{"compound": "Au₄In₇Bi", "space_group": "No. 38", "method": "RPBE", "bulk modulus [GPa]": 49}
{"compound": "CdSnN₂", "space_group": "No. 115", "system": "at the lattice parameters of ZnSnN₂", "method": "PET-OMat-S (machine-learned potential)", "bulk modulus [GPa]": 217}
{"compound": "CuTlSSe", "space_group": "No. 25", "method": "DFT-PBEsol", "bulk modulus [GPa]": 62}
{"compound": "Sc₄GeO₈", "space_group": "No. 12", "method": "SevenNet-l3i5+D3(BJ) (machine-learned potential)", "bulk modulus [GPa]": 124}
{"compound": "CoPtPdNi", "space_group": "Cmmm", "method": "PET-OMat-S (machine-learned potential)", "bulk modulus [GPa]": 180}
{"compound": "CdHgZn₃Se₅", "space_group": "No. 44", "method": "PET-MAD-S 1.6 (machine-learned potential)", "bulk modulus [GPa]": 55}
{"compound": "rock-salt TaC", "space_group": "Fm-3m", "system": "at 3 GPa", "measured": "TaC (Fm-3m) at ambient pressure: bulk modulus = 344 GPa (room-temperature experiment of Brown et al. 1966)", "method": "SevenNet-0 (machine-learned potential)", "bulk modulus [GPa]": 329}
{"compound": "MnCo", "space_group": "No. 221", "method": "DFT-PBE", "bulk modulus [GPa]": 196}
{"compound": "Cu₂NI", "space_group": "No. 5", "method": "PET-OMAD-S (machine-learned potential)", "bulk modulus [GPa]": 76}
{"compound": "MgSnN₂", "space_group": "No. 160", "method": "PET-OMAD-S (machine-learned potential)", "bulk modulus [GPa]": 120}
{"compound": "In2BP2As", "space_group": "Imm2", "method": "DFT (LDA)", "bulk modulus [GPa]": 85}
{"compound": "WNb₃Si₄", "space_group": "No. 6", "method": "PET-MAD-S 1.6 (machine-learned potential)", "remark": "doubtful: it relaxed to a cell whose proportions differ from the given one's by over 8%", "bulk modulus [GPa]": 199}
{"compound": "PtPdSi", "space_group": "No. 216", "method": "DFT-PBE", "bulk modulus [GPa]": 184}
{"compound": "Tl", "space_group": "No. 194", "measured": "bulk modulus = 36.4 GPa (isothermal)", "method": "DFT-PBEsol", "bulk modulus [GPa]": 36}
{"compound": "NiAl₂", "space_group": "No. 139", "method": "DFT-PBE", "bulk modulus [GPa]": 124}
{"compound": "AgCd₂CCl", "space_group": "No. 74", "system": "Ima2-type ordering", "method": "DFT-PBE", "bulk modulus [GPa]": 69}
{"compound": "2H-Si", "measured": "Si (diamond, Fd-3m): bulk modulus = 98 GPa", "method": "DFT (LDA)", "bulk modulus [GPa]": 94}
{"compound": "As", "space_group": "Pm-3m", "measured": "As (R-3m): bulk modulus = 41.2 GPa (single crystal, single-crystal X-ray diffraction in helium at room temperature)", "method": "PET-OMat-S (machine-learned potential)", "bulk modulus [GPa]": 78}
{"compound": "Ba₂YTaO₆", "space_group": "No. 225", "measured": "bulk modulus = 157 GPa (powder, synchrotron X-ray diffraction in a diamond anvil cell)", "method": "PET-OMAD-S (machine-learned potential)", "bulk modulus [GPa]": 143}
{"compound": "PtCu₂Al₂", "space_group": "No. 160", "method": "SevenNet-l3i5 (machine-learned potential)", "bulk modulus [GPa]": 149}
{"compound": "Co₂NI", "space_group": "No. 156", "method": "PET-OMat-S (machine-learned potential)", "bulk modulus [GPa]": 65}
{"compound": "RhCu₅Al₂", "space_group": "No. 166", "method": "PET-OMAD-S (machine-learned potential)", "bulk modulus [GPa]": 156}
{"compound": "Ti7NiSi8", "space_group": "Cm", "method": "SevenNet-l3i5 (machine-learned potential)", "bulk modulus [GPa]": 145}
{"compound": "In₃Te₄", "space_group": "No. 227", "method": "MACE-MPA-0 (machine-learned potential)", "bulk modulus [GPa]": 39}